First-principles data

tetragonal Ti2LaBaO6 (space group P4/mmm) by PBEsol+DMFT → maximum long-time d-shell magnetic moment in the paramagnetic phase 0.194 μB, instantaneous d-shell moment (maximum over sites) 1.258 μB
rhombohedral InSc2Se (space group R-3m), (11-20) surface, thickness t = 7.3 Å by mBEEF → vacuum work function 3.45 eV
monoclinic Bi3SbS2Te4 (space group Pm), two-dimensional structure, 1L by PET-OMAD-S+D3(BJ) (machine-learned potential) → cleavage energy Ecl 0.69 J m-2
MgBePb2As4 (space group I-4) by DFT-PBEsol → ΔEf -0.04 eV/atom
trigonal ordered InP0.625As0.375 (space group P3m1), neutral indium vacancy (VIn) (site 3 of 8), 48-atom simulation cell by HISS (remark: doubtful) → cell spin magnetic moment 0.500 μB, maximum spin magnetic moment on a single atom 0.547 μB
Ca2ScSbO6 (space group P21/c) by DFT-r2SCAN → length of lattice vector a 5.490 Å, lattice parameter b 5.643 Å, lattice constant c 9.582 Å [experiment: a = 5.509, b = 5.623 Å (powder, 295 K, X-ray Rietveld refinement in P21/n, on the paper's own axes)]
Mg4SeTe3 (space group R3m), Bi substituting for Se, 1 in 4 by PBE0-1/3 (remark: doubtful) → calculated largest energy gap near the Fermi level 1.936 eV
rhombohedral PtSnTiS6 (space group R3), two-dimensional structure, 4-layer-thick film by DFT (LDA) → effective mass of electrons 0.91 m_e
Cs2CuBrCl6 (space group I4/mmm) by DFT-r2SCAN → average volume per atom 30.6 Å³/atom
orthorhombic Cu3PtY3La (space group Pmm2) by MACE-MPA-0 (machine-learned potential) → modulus of rigidity (Hill average) 20.62 GPa, E_Hill 55.64 GPa, largest normal-mode wavenumber at the simulation cell's Brillouin-zone center 154.3 1/cm, mixing energy relative to Y4PtCu3 and La4PtCu3 in the Pmm2 structure 5.425 meV/atom, Poisson's ratio νH in the Hill approximation 0.349, polycrystalline longitudinal sound velocity 3.524 km s⁻¹
cubic Fe4MnTi (space group F-43m), niobium substitutional on titanium (NbTi), 1 of 4 replaced by DFT-PBEsol → ΔE_sub 0.21 eV
tetragonal Sc4AsSe4 (space group I4/m), (110) surface, thickness t = 6.0 Å by DFT (LDA) → density of states N(E) averaged over approximately EF ± 0.2 eV 0.679 states/eV per atom
tetragonal ScSrSb (space group I4/mmm), neutral antimony vacancy (VSb), 30-site supercell, all Δμ = 0 relative to the elemental phases by rev-vdW-DF2 (remark: doubtful: it includes the strain energy of another functional's geometry) → defect formation energy 3.97 eV
MnV2Co6Ge3 (space group Immm) by DFT-PBEsol → bulk modulus 223 GPa
Mg3Pt12Ag (space group P4/mmm) by OFR2 → density of states N(E) averaged over approximately EF ± 0.4 eV 0.779 states/eV per atom
triclinic Ga2RaSiSe6 (space group P1), neutral gallium vacancy (VGa) (site 1 of 2), 30-atom simulation cell by DFT-r2SCAN → average displacement of first-nearest-neighbor atoms away from the defect site -0.220 Å, max. displacement of host atoms 0.798 Å
Sr2NbSbO7 (space group Cm) by DFT (LDA) (remark: doubtful: it includes the strain energy of another functional's geometry) → mixing energy relative to Sr2Nb2O7 and Sr2Sb2O7 in the Cmc21 structure -15.68 meV/atom
monoclinic NbTiGe2Si2 (space group C2), (100) surface, thickness t = 8.5 Å by r²SCAN+rVV10 (remark: doubtful: it includes the strain energy of another functional's geometry) → surface energy γ 1.96 J m-2
trigonal ordered W0.25Mo0.75SSe0.5Te0.5 (space group P3m1), neutral molybdenum vacancy (VMo) (next to 6 Te), 36-site supercell, all Δμ = 0 relative to the elemental phases by DFT (LDA) (remark: doubtful: it includes the strain energy of another functional's geometry) → defect formation energy 2.44 eV
trigonal Sn5Ge4Si3 (space group P3m1), manganese substitutional on silicon (MnSi) (next to 3 Ge and 1 Sn), 1 of 9 replaced by DFT-PBEsol (remark: doubtful) → ΔE_sub 1.32 eV
monoclinic Al2V5 (space group C2/m) by DFT-r2SCAN → ΔEf -0.18 eV/atom
NbWMo4 (space group Cmm2), (100) surface, 4.7 Å film by DFT-r2SCAN → vacuum work function 3.94 eV
monoclinic Sn2Si6C7Ge (space group Cm), neutral tin vacancy (VSn) (site 2 of 2), 32-site supercell, all Δμ = 0 relative to the elemental phases by DFT-HSE06 (remark: doubtful: it includes the strain energy of another functional's geometry) → defect formation energy 4.49 eV
PtTe, (101) film, about 14 Å thick, with O for the outermost Te by DFT-HSE06 → calculated direct band gap 1.133 eV
α′-InAg3 (space group Pm-3m), rhodium substitutional on silver (RhAg), 1 of 24 replaced by TM (remark: doubtful: the average over energy may be far from the value at the Fermi level itself, and can even change the other way) → density of states N(E) averaged over approximately EF ± 0.4 eV 0.346 states/eV per atom
rhombohedral Sb2SSe2 (space group R3m), two-dimensional structure, 3-layer-thick film by TASK (remark: doubtful) → CBM depth below vacuum 5.33 eV
trigonal PdCo2La6 (space group P-31m) by DFT-HSE06 (remark: doubtful: it includes the strain energy of another functional's geometry) → ΔEf -0.11 eV/atom
tetragonal ZrHf2Mg (space group P4mm) by OFR2 → density of states N(E) averaged over approximately EF ± 0.2 eV 0.939 states/eV per atom, mean Fermi velocity ⟨vF⟩ 2.703 10⁵ m/s
trigonal Sn3VS4Te4 (space group P3m1) by BEEF-vdW → density of states N(E) averaged over approximately EF ± 0.4 eV 0.526 states/eV per atom, spin polarization P close to the Fermi level 28.09 %, maximum spin magnetic moment on a single atom 1.447 μB
rhombohedral Al2GaNi4Y (space group R-3m), (10-10) surface, thickness t = 5.8 Å by r²SCAN+rVV10 → surface energy γ 2.09 J m-2
monoclinic Ga3In3SeTe5 (space group Cm) by HSE06+D3 → calculated bandgap 1.48 eV
La5Lu3Si8O28 (space group P1) by DFT-PBEsol → transverse elastic wave velocity in the polycrystal 2.809 km s⁻¹, ΘD (elastic) 401.4 K